Computed values

Calculations on AlIn2N3 [P3m1] with PET-OMAD-S (machine-learned potential) yield a c44 of 50.82 GPa, a Poisson's ratio (Voigt–Reuss–Hill average) of 0.318, a calculated Vickers hardness (empirical relation) of 9.300 GPa, a longitudinal acoustic velocity (polycrystalline average) of 6.200 km s⁻¹, a transverse elastic wave velocity in the polycrystal of 3.205 km s⁻¹ and an elastic Debye temperature θD of 445.5 K.

Calculations on ordered Ti0.5Hf0.5C [P4/mmm] with PET-OMAD-S (machine-learned potential) yield a c44 of 131.4 GPa, a Poisson's ratio (Voigt–Reuss–Hill average) of 0.235, a longitudinal acoustic velocity (polycrystalline average) of 7.041 km s⁻¹, a transverse elastic wave velocity in the polycrystal of 4.144 km s⁻¹ and an elastic Debye temperature θD of 611.6 K.

Calculations on MoSiC2 [P6_3mc] with PET-OMAD-S (machine-learned potential) yield a c44 of 49.42 GPa, a Poisson's ratio (Voigt–Reuss–Hill average) of 0.340, a longitudinal acoustic velocity (polycrystalline average) of 7.625 km s⁻¹, a transverse elastic wave velocity in the polycrystal of 3.754 km s⁻¹ and an elastic Debye temperature θD of 556.9 K.

With GGA-PBEsol, we obtain for fluorite-type Sn2Pt a c44 of 23.80 GPa, a Poisson's ratio (Voigt–Reuss–Hill average) of 0.384, a longitudinal acoustic velocity (polycrystalline average) of 3.667 km s⁻¹, a transverse elastic wave velocity in the polycrystal of 1.593 km s⁻¹ and an elastic Debye temperature θD of 190.1 K.

With GGA-PBEsol, we obtain for ordered Hg0.5Cd0.5Te [P-4m2] a c44 of 19.78 GPa, a Poisson's ratio (Voigt–Reuss–Hill average) of 0.350, a longitudinal acoustic velocity (polycrystalline average) of 2.961 km s⁻¹, a transverse elastic wave velocity in the polycrystal of 1.421 km s⁻¹ and an elastic Debye temperature θD of 146.2 K.

Calculations on NiRuSi2 [P4/mmm] with PET-OMat-S (machine-learned potential) yield a c44 of 71.74 GPa, a Poisson's ratio (Voigt–Reuss–Hill average) of 0.357, a longitudinal acoustic velocity (polycrystalline average) of 6.300 km s⁻¹, a transverse elastic wave velocity in the polycrystal of 2.971 km s⁻¹ and an elastic Debye temperature θD of 434.6 K.

Calculations on BiCoTi [F-43m] with DFT-LDA yield a c44 of 45.95 GPa, a Poisson's ratio (Voigt–Reuss–Hill average) of 0.323, a longitudinal acoustic velocity (polycrystalline average) of 4.720 km s⁻¹, a transverse elastic wave velocity in the polycrystal of 2.413 km s⁻¹ and an elastic Debye temperature θD of 312.0 K.

Calculations on zircon-type lutetium orthovanadate with PET-OMAD-S (machine-learned potential) yield a c44 of 29.74 GPa, a maximum zone-centre vibrational frequency of the computational cell of 853.7 cm^-1, a Poisson's ratio (Voigt–Reuss–Hill average) of 0.309, a longitudinal acoustic velocity (polycrystalline average) of 5.324 km s⁻¹, a transverse elastic wave velocity in the polycrystal of 2.797 km s⁻¹ and an elastic Debye temperature θD of 397.3 K.

With GGA-PBEsol, we obtain for rock salt sodium iodide a c44 of 6.84 GPa, a Poisson's ratio (Voigt–Reuss–Hill average) of 0.273, a longitudinal acoustic velocity (polycrystalline average) of 2.809 km s⁻¹, a transverse elastic wave velocity in the polycrystal of 1.568 km s⁻¹ and an elastic Debye temperature θD of 162.7 K. In the lab, NaI (Fm-3m) shows a C44 of 7.3 GPa (NaCl type, single crystal, 298 K), a Poisson's ratio of 0.28 (single crystal, 300 K, isotropic average of handbook single-crystal elastic constants), a longitudinal speed of sound of 2.731 km/s (NaCl structure, polycrystal, derived from elastic constants and density, VRH average), a transverse speed of sound of 1.518 km/s (NaCl structure, polycrystal, derived from elastic constants and density, VRH average) and a Debye temperature of 157 K (from elastic constants).

With Stillinger-Weber (force field), we obtain for Zn2CdS2Te [P3m1] a c44 of 31.26 GPa, a Poisson's ratio (Voigt–Reuss–Hill average) of 0.301, a longitudinal acoustic velocity (polycrystalline average) of 5.208 km s⁻¹, a transverse elastic wave velocity in the polycrystal of 2.776 km s⁻¹ and an elastic Debye temperature θD of 318.2 K.

Calculations on 2H graphite (carbon) ((0001) plane strained biaxially by +1.2%) with rev-vdW-DF2 yield a c44 of 12.55 GPa, a strain energy of 8.757 meV/atom, an average of the two in-plane principal stresses (tension taken as positive) of 14.15 GPa and a Poisson's ratio (Voigt–Reuss–Hill average) of 0.172. As measured, unstrained C (graphite, P63/mmc) has a C44 of 3.84 GPa (inelastic neutron scattering) and a Poisson's ratio of 0.31 (polycrystal, 298 K, isotropic graphite, extrapolated to zero porosity).

With MACE-MPA-0 (machine-learned potential), we obtain for TaMo2N3 [P-62m] a c44 of 147.3 GPa, a Poisson's ratio (Voigt–Reuss–Hill average) of 0.316, a longitudinal acoustic velocity (polycrystalline average) of 7.529 km s⁻¹, a transverse elastic wave velocity in the polycrystal of 3.909 km s⁻¹ and an elastic Debye temperature θD of 598.6 K.

With PET-OMAD-S (machine-learned potential), we obtain for AlGaScN3 [P3m1] a c44 of 120.5 GPa, a Poisson's ratio (Voigt–Reuss–Hill average) of 0.241, a longitudinal acoustic velocity (polycrystalline average) of 8.840 km s⁻¹, a transverse elastic wave velocity in the polycrystal of 5.165 km s⁻¹ and an elastic Debye temperature θD of 801.6 K.

Calculations on ordered Hg0.5Zn0.5Se [R3m] with PET-OMAD-S (machine-learned potential) yield a c44 of 18.00 GPa, a Poisson's ratio (Voigt–Reuss–Hill average) of 0.340, a longitudinal acoustic velocity (polycrystalline average) of 3.423 km s⁻¹, a transverse elastic wave velocity in the polycrystal of 1.686 km s⁻¹ and an elastic Debye temperature θD of 191.6 K.

Calculations on SnNi2Zr [Fm-3m] with GGA-PBEsol yield a c44 of 76.15 GPa, a Poisson's ratio (Voigt–Reuss–Hill average) of 0.355, a longitudinal acoustic velocity (polycrystalline average) of 5.118 km s⁻¹, a transverse elastic wave velocity in the polycrystal of 2.426 km s⁻¹ and an elastic Debye temperature θD of 328.7 K. Experiment gives SnNi2Zr (Fm-3m) a Debye temperature of 318 K (Heusler).

Calculations on ordered Ga0.5Al0.5P [P3m1] with PET-OMAD-S (machine-learned potential) yield a c44 of 35.27 GPa, a Poisson's ratio (Voigt–Reuss–Hill average) of 0.273, a calculated Vickers hardness (empirical relation) of 6.422 GPa, a longitudinal acoustic velocity (polycrystalline average) of 6.481 km s⁻¹, a transverse elastic wave velocity in the polycrystal of 3.621 km s⁻¹ and an elastic Debye temperature θD of 439.9 K.